{"formula": "AuNi₂", "sg": "I4/mmm", "xc": "OFR2", "DOS within ~0.2 eV of E_F [states/eV per atom]": 1.129, "mean Fermi velocity ⟨v_F⟩ [10⁵ m/s]": 2.903, "near-E_F spin polarization [%]": -69.17, "largest single-site spin moment (m_max) [Bohr magnetons]": 0.588}
{"formula": "B19 TiPd", "sg": "Pmma", "case": "+2.4% biaxial strain in the (100) plane", "experiment": "TiPd (Pmma): a = 4.56 Å (powder, X-ray diffraction, on the paper's own axes)", "xc": "r²SCAN", "lattice parameter a [Å]": 4.457, "b [Å]": 2.845, "lattice constant c [Å]": 4.992, "mass density [g cm⁻³]": 8.095, "average distance from each atom to its closest neighbor [Å]": 2.699, "minimum distance from Pd to its nearest neighbors [Å]": 2.699}
{"formula": "Sb₃SiV₂", "sg": "P4̄m2", "xc": "GGA-PBEsol", "E_form [eV atom⁻¹]": -0.08}
{"formula": "Ga2O3", "sg": "Ia-3", "xc": "LC-ωPBE+SOC", "lowest optical-branch frequency at the BZ center (negative for an imaginary mode) [1/cm]": 147.8}